{"formula": "YGa3Al4N8", "sg": "Cm", "xc": "MACE-MPA-0 (machine-learned potential)", "K_0 [GPa]": 162}
{"formula": "ordered Li3OCl0.5Br0.5", "sg": "P4/mmm", "case": "(001) biaxial strain, ε = -2%", "xc": "TPSS", "direction-averaged hole mass m_h (harmonic mean) [mₑ]": 1.162}
{"formula": "zinc blende gallium(III) nitride", "case": "uniaxially strained by +2.25% along [111], zero transverse strain", "xc": "LDA", "E_strained − E_unstrained [meV atom⁻¹]": 6.916, "σ (uniaxial, tension positive) [GPa]": 9.049}
{"formula": "Na2Pb2Cl3I3", "sg": "P-4m2", "case": "at 2 GPa", "xc": "GGA-PBE", "mean atomic volume [Å3/atom]": 38.7}
{"formula": "Ba3HfTi2O9", "sg": "P4/mmm", "xc": "MACE-MPA-0 (machine-learned potential)", "remark": "without LO-TO splitting", "highest-frequency Γ mode without LO–TO splitting [cm^-1]": 724}
{"formula": "Sn3Ge5Si4", "sg": "P3m1", "xc": "PET-MAD-S 1.6 (machine-learned potential)", "K_0 [GPa]": 62}
{"formula": "wurtzite SiGe", "sg": "P63mc", "case": "+3.6% biaxial strain in the (0001) plane", "xc": "r²SCAN", "E_strained − E_unstrained [meV atom⁻¹]": 34.19, "direction-averaged in-plane stress σ_ip (positive for tension) [GPa]": 6.769}
{"formula": "SrHgPI", "sg": "Pmm2", "case": "lattice fixed to that of SrHgPBr", "xc": "PW91", "computed band gap [eV]": 0.61}
{"formula": "NiAg11Sn3Sb", "sg": "Pm", "case": "(100) biaxial strain, ε = -1%", "xc": "r²SCAN", "mean atomic volume [Å3/atom]": 18.4}
{"formula": "InAl4GaN6", "sg": "P3m1", "xc": "PET-OMat-S (machine-learned potential)", "remark": "without LO-TO splitting", "highest-frequency Γ mode without LO–TO splitting [cm^-1]": 824}
{"formula": "IrIn", "sg": "Pm-3m", "case": "+3% biaxial strain in the (001) plane, other dimensions held", "xc": "PET-OMat-S (machine-learned potential)", "lowest optical phonon frequency at Γ (imaginary shown as negative) [cm^-1]": 125.6}
{"formula": "SrSi6N8", "sg": "Imm2", "xc": "GGA-PBEsol", "remark": "without LO-TO splitting", "highest-frequency Γ mode without LO–TO splitting [cm^-1]": 1089}
{"formula": "CO2 (carbon dioxide)", "sg": "P42/mnm", "case": "P = 9 GPa", "xc": "r²SCAN", "mean atomic volume [Å3/atom]": 7.8, "observed": "CO2 (Pa-3) at ambient pressure: volume = 14.82 Å³/atom (150 K, diffraction)"}
{"formula": "Na5LiS6", "sg": "Amm2", "case": "biaxially strained by -2.25% in the (001) plane, cell otherwise fixed", "xc": "GGA-PBE", "conduction-band effective mass [mₑ]": 0.34}
{"formula": "KF", "sg": "Fm-3m", "xc": "optB88-vdW", "mean atomic volume [Å3/atom]": 18.9, "observed": "volume = 19.11 Å³/atom (diffraction)"}
{"formula": "β-tin(II) selenide", "case": "(010) biaxial strain, ε = -1.5%", "xc": "rev-vdW-DF2", "length of lattice vector a [angstrom]": 4.197, "lattice parameter b [angstrom]": 11.83, "cell parameter along the c axis [angstrom]": 4.215, "ρ [g/cm3]": 6.274, "nearest-neighbor distance averaged over all atoms [angstrom]": 2.755, "minimum first-shell distance around Sn [angstrom]": 2.755, "observed": "unstrained SnSe (orthorhombic, Pnma): density = 6.179 g/cm³ (300 K)"}